As measured, unstrained SrCl2 (Fm-3m) has a volume of 28.30 Å³/atom (diffraction). PET-OMat-S (machine-learned potential) predicts that fluorite-type SrCl2 (space group Fm-3m) (+3% biaxial strain in the (001) plane) has a V/N of 30.5 Å^3/atom.

As measured, CdTe (F-43m) has a volume of 34.01 Å³/atom (diffraction). BLYP gives wurtzite CdTe a V/N of 37.8 Å^3/atom.

DFT-PBEsol predicts that Al7Mg (space group P-6m2, hexagonal) has a V/N of 16.9 Å^3/atom.

As measured, unstrained InP (F-43m) has a volume of 25.03 Å³/atom (diffraction). DFT-PBEsol gives zinc-blende InP (ε_[110] = -2.4%, uniaxial) a V/N of 25.1 Å^3/atom.

Experimentally, AgLi (Pm-3m) has a volume of 15.90 Å³/atom (diffraction). MACE-MPA-0 (machine-learned potential) predicts that AgLi (space group P4/mmm, tetragonal) (3/3 SL) has a V/N of 17.9 Å^3/atom.

As measured, NZr (Fm-3m) has a volume of 11.99 Å³/atom (diffraction). DFT-r2SCAN predicts that cubic NZr has a V/N of 12.1 Å^3/atom.

DFT-PBEsol predicts that WC-type HfS (space group P-6m2) has a V/N of 16.6 Å^3/atom.

When Ge (Fd-3m) at ambient pressure is measured, the volume is 22.63 Å³/atom (298 K, diffraction). Tersoff (force field) predicts that Ge-I (P = 0.5 GPa) has a V/N of 22.5 Å^3/atom.

As measured, AsB (F-43m) has a volume of 13.63 Å³/atom (diffraction). revPBE+D3(BJ) predicts that wurtzite AsB (space group P63mc, hexagonal) has a V/N of 13.4 Å^3/atom.

As measured, PtSc (Pm-3m) has a volume of 17.48 Å³/atom (diffraction). DFT-PBEsol gives B2 PtSc a V/N of 17.3 Å^3/atom.

In experiments on unstrained BrNa (Fm-3m), the volume is 26.64 Å³/atom (diffraction). DFT-r2SCAN predicts that rock-salt BrNa (space group Fm-3m, cubic) (biaxial ε∥ = +3%, (111) plane) has a V/N of 27.0 Å^3/atom.

Measurements on O2Si (P41212) at ambient pressure find a volume of 14.27 Å³/atom (diffraction). DFT-PBEsol gives alpha-cristobalite O2Si (space group P41212, tetragonal) (P = 6 GPa) a V/N of 11.5 Å^3/atom.

As measured, unstrained C (Fd-3m) has a volume of 5.67 Å³/atom (313 K, diffraction). GFN1-xTB (tight binding) gives C (space group R-3m) (-2% biaxial strain in the (0001) plane) a V/N of 8.4 Å^3/atom.

DFT-PBEsol predicts that N2SiZn (space group P3m1, trigonal) (biaxial ε∥ = +1%, (10-10) plane) has a V/N of 10.6 Å^3/atom.

DFT-r2SCAN predicts that AlIn2N2Sb (space group I-4m2, tetragonal) has a V/N of 18.4 Å^3/atom.

Measurements on Hf (P63/mmc) at ambient pressure find a volume of 22.38 Å³/atom (diffraction). DFT-PBE predicts that hcp Hf (space group P63/mmc, hexagonal) (P = 4.5 GPa) has a V/N of 21.8 Å^3/atom.

When unstrained AlAs (F-43m) is measured, the volume is 22.67 Å³/atom (diffraction). MS2 predicts that zinc-blende AlAs (space group F-43m, cubic) (biaxial ε∥ = +2%, (111) plane) has a V/N of 23.7 Å^3/atom.

Experimentally, unstrained GaTi2 (P63/mmc) has a volume of 16.15 Å³/atom (diffraction). DFT-PBEsol predicts that GaTi2 (space group P63/mmc, hexagonal) (biaxial ε∥ = -3%, (0001) plane) has a V/N of 14.9 Å^3/atom.

DFT-PBE predicts that AlGeTi3 (space group Pm-3m, cubic) has a V/N of 20.4 Å^3/atom.

Experimentally, RuTi (Pm-3m) has a volume of 14.47 Å³/atom (diffraction). MS2 predicts that CsCl-type RuTi has a V/N of 14.4 Å^3/atom.

DFT-PBEsol gives matlockite-type FISr a V/N of 26.2 Å^3/atom.

Measurements on unstrained Ag (P63/mmc) find a volume of 17.81 Å³/atom (diffraction). GFN1-xTB (tight binding) gives hcp Ag (biaxial ε∥ = -0.5%, (0001) plane) a V/N of 18.8 Å^3/atom.

PET-OMAD-S (machine-learned potential) gives OSeSr2 (space group P4/mmm, tetragonal) a V/N of 24.2 Å^3/atom.

In the lab, Sn (Fd-3m) at ambient pressure shows a volume of 34.19 Å³/atom (diffraction). PET-OMat-S (machine-learned potential) predicts that α-Sn (P = 4 GPa) has a V/N of 33.6 Å^3/atom.

DFT-PBEsol predicts that C3NbTaTi (space group I4mm, tetragonal) has a V/N of 10.7 Å^3/atom.

DFT-r2SCAN predicts that CsCl-type RuSi (space group Pm-3m, cubic) (ε_[110] = +1.5%, uniaxial) has a V/N of 12.4 Å^3/atom.

Experiment gives unstrained Be2C (Fm-3m) a volume of 6.77 Å³/atom (diffraction). PET-OMat-S (machine-learned potential) predicts that Be2C (space group Fm-3m) (+1.5% biaxial strain in the (001) plane) has a V/N of 7.0 Å^3/atom.

Measurements on BN (F-43m) find a volume of 5.91 Å³/atom (diffraction). rev-vdW-DF2 predicts that BN (space group P-6m2, hexagonal) has a V/N of 8.9 Å^3/atom.

PET-OMat-S (machine-learned potential) gives TiTa2C3 (space group P-3m1) a V/N of 10.9 Å^3/atom.

DFT-PBEsol gives B2 AlCo (space group Pm-3m, cubic) (biaxial ε∥ = +0.8%, (001) plane) a V/N of 11.4 Å^3/atom.

Experimentally, In2S3 (R-3c) has a volume of 21.83 Å³/atom (diffraction). DFT-PBEsol gives In2S3 (space group Cc, monoclinic) a V/N of 25.4 Å^3/atom.

Experimentally, Na2O (Fm-3m) has a volume of 14.25 Å³/atom (diffraction). DFT-r2SCAN predicts that Na2O (space group Fm-3m) has a V/N of 13.8 Å^3/atom.